PET-OMat-S (machine-learned potential) gives In3Ga3Al4P6Bi4 [Cm] (remark: without LO-TO splitting) a highest optical phonon frequency at Γ of 406 cm^-1.
HSE06 predicts that CaMg2Ir [Cmcm] (+1% biaxial strain in the (001) plane) has a density of states N(E) averaged over approximately EF ± 0.2 eV of 0.333 states/eV per atom.
HSE06+D3(BJ) gives C4H10N2S4 [P21/c] (+1.5% shear strain between [010] and [001]) a computed smallest valence-to-conduction band gap at the same k-point of 1.618 eV and a hole effective mass (harmonic mean over directions) of 1.308 m0.
r2SCAN gives RhCo2Ni [Pmm2] (+1.5% biaxial strain parallel to (001), zero out-of-plane strain) a computed bandgap energy of 0.00 eV.
r2SCAN gives Fe5GaIn2 [P4/mmm] (at 15 GPa) a volumetric strain of -9.576 %.
r2SCAN+rVV10 predicts that Co3Ge [P6_3/mmc] has an enthalpy of formation of 0.03 eV/atom.
r2SCAN gives Rb2CuTlF6 [Fm-3m] (remark: doubtful) a Cu-site bond length averaged over the 6 nearest neighbours of 2.009 Å.
PBEsol+D3 predicts that C10H8N2S2 [P2_1/c] (under an applied pressure of 4 GPa) has a computed smallest valence-to-conduction band gap at the same k-point of 2.613 eV.
SOGGA11-X predicts that CsKOsO4 [I-4] has a volume of 26.3 Å^3/atom.
MACE-MPA-0 (machine-learned potential) gives Ca2Cr2O5 [P4/mmm] (remark: not the ground state; without LO-TO splitting) a highest optical phonon frequency at Γ of 680 cm^-1.
r2SCAN predicts that HfCo5 [Cmmm] has a net magnetization of 1.16 Bohr magnetons per atom.
PBEsol+SOC gives Fe3CoMnNi [P4mm] a density of states N(E) averaged over approximately EF ± 0.2 eV of 1.350 states/eV per atom, a maximum local spin moment of 2.679 Bohr magnetons and a maximum absolute site-resolved orbital moment m_orb of 0.065 Bohr magnetons.
SevenNet-l3i5 (machine-learned potential) predicts that FeSi-type chromium monogermanide (-0.75% uniaxial strain parallel to [111]) has a strain energy of 0.435 meV atom⁻¹ and a uniaxial stress (+ tensile, − compressive) of -1.352 GPa.
r2SCAN predicts that K3Na2AuO2Te [P-4m2] (-2% (001) biaxial strain) has a volume of 26.0 Å^3/atom.
HSE06+D3 gives nitrogen [P6_3/mmc] (+2% biaxial strain parallel to (0001), zero out-of-plane strain) a CBM effective mass of 1.66 m0.
PBEsol gives Hf3Ta2TiN6 [P3m1] a volume of 10.7 Å^3/atom.
LDA (VWN) predicts that La4PdAg3 [Pmm2] (+1.5% (001) biaxial strain) has a density of states N(E) averaged over approximately EF ± 0.2 eV of 1.008 states/eV per atom.
PBEsol predicts that La3FeGaS7 [P63] (spins ferromagnetic) (remark: doubtful: the run may have ended in a false, metastable or unconverged electronic or spin state) has a maximum local spin moment of 0.000 Bohr magnetons.
r2SCAN predicts that GdHfN2 [R-3m] has a volume of 13.1 Å^3/atom.
PBEsol gives PbAg2GeO4 [I222] (under an applied pressure of 16 GPa) a hole effective mass (harmonic mean over directions) of 0.755 m0.
AM05 predicts that galena (lead sulfide) [Fm-3m] (+1% (110) biaxial strain) (remark: without LO-TO splitting) has a highest optical phonon frequency at Γ of 63 cm^-1. Measurements on unstrained PbS (Fm-3m) find a highest zone-centre phonon of 65.04 cm⁻¹ (300 K, zone-centre TO phonon).
r2SCAN+SOC predicts that Ba2Pt2Pd2P3 [I-4m2] has a density of states N(E) averaged over approximately EF ± 0.2 eV of 0.395 states/eV per atom.
MACE-MPA-0 (machine-learned potential) gives Fe11Si5 [Pm-3m] a volume of 10.9 Å^3/atom.
HSE06 predicts that SrYMg4Pt2 [Amm2] (-1% uniaxial strain parallel to [100]) has a volume of 23.1 Å^3/atom.
HSE12s gives ScB4N5 [Imm2] a reflectivity at 589 nm of 16.36 %, a real part of the complex refractive index at 589 nm of 2.341, an extinction coefficient κ (λ = 589 nm) of 0.182, a real part of the complex refractive index at 193 nm of 2.849 and an extinction coefficient κ (λ = 193 nm) of 0.561.
HSE06 predicts that ZnAl4As4Se [R3m] has a computed smallest valence-to-conduction band gap at the same k-point of 2.460 eV, a shear modulus (VRH average) of 41.03 GPa, a Hill-averaged Young's modulus of 103.5 GPa, a c11 of 135.2 GPa, a c12 of 45.21 GPa and a c13 of 36.96 GPa.
SCAN+rVV10 gives HfTi5Ga2O2 [Amm2] a density of states N(E) averaged over approximately EF ± 0.2 eV of 0.609 states/eV per atom.
PBEsol gives Y6UO12 [R-3] an enthalpy of formation of -3.61 eV/atom.
vdW-DF-cx predicts that W3Si2 [P4/mbm] (+2% biaxial strain parallel to (001), zero out-of-plane strain) has a density of states N(E) averaged over approximately EF ± 0.2 eV of 0.539 states/eV per atom.
EV93 gives K4CuAgSbBi [Cm] (+1.5% uniaxial strain along [001]) a hole effective mass (harmonic mean over directions) of 1.531 m0.
HSE06 gives K2BaSnI6 [R3] (under an applied pressure of 4 GPa) a volume of 39.1 Å^3/atom.
PET-OMat-S (machine-learned potential) predicts that PbZn4Te5 [R-3m] (at 2 GPa) has a volume of 25.2 Å^3/atom.